With LDA (VWN), we obtain for tetragonal Ti4TaPd3 (P4/mmm, no. 123) an average DOS within approximately ±0.2 eV of the Fermi level of 1.184 states/eV per atom.

With HSE06, we obtain for tetragonal KHI2 (I4/mcm, no. 140) a calculated direct band gap of 4.699 eV, a hole effective mass (harmonic mean over directions) of 0.794 m_e, a shear modulus (VRH average) of 4.79 GPa, a Hill-averaged Young's modulus of 12.23 GPa, an elastic modulus C11 of 18.35 GPa and an elastic modulus C12 of 10.70 GPa.

With HSE06, we obtain for Li2BaCaSbAs (C2/m) a mean As–neighbor distance (3 nearest neighbors) of 2.671 Å and a mean Sb–neighbor distance (3 nearest neighbors) of 2.785 Å.

With optB86b-vdW, we obtain for trigonal ScZn2 (P-3m1, no. 164) an average DOS within approximately ±0.2 eV of the Fermi level of 0.582 states/eV per atom.

With r2SCAN+SOC, we obtain for trigonal W4Nb2C3Si3 (P3m1, no. 156) a formation energy of -0.12 eV/atom.

Calculations on monoclinic BiAlTe3 (P2_1/m, no. 11) (lattice fixed to that of BiSbTe3) with GGA-PBEsol yield an avg. NN distance r_NN of 2.913 Å and an average nearest-neighbor distance at the 6-coordinate Al site of 2.890 Å.

With SevenNet-l3i5 (machine-learned potential), we obtain for scheelite-type HfGeO4 a V/N of 10.6 Å^3/atom. Measurements on it find a volume of 10.34 Å³/atom (diffraction).

With r²SCAN, we obtain for orthorhombic PtGeTe (Pmn2_1, no. 31) (remark: doubtful) a λ of 0.079 and an electronic mean free path ℓ at 300 K of 37.56 nm.

Calculations on hexagonal Ba3SrGa4Si4 (P-6m2, no. 187) with GGA-PBEsol yield a polycrystalline transverse sound velocity of 2.940 km/s and a Debye temperature (elastic) of 329.3 K.

With HSE06, we obtain for orthorhombic BiMoN3 (Cmcm, no. 63) (-3% (001) biaxial strain) a V/N of 13.8 Å^3/atom.

With GGA-PBEsol, we obtain for orthorhombic MgCd2Sc6Zn3 (Cmmm, no. 65) a formation energy of -0.31 eV/atom.

Calculations on cubic perovskite SrNiO3 with HSE06 yield a calculated electronic band gap of 0.00 eV.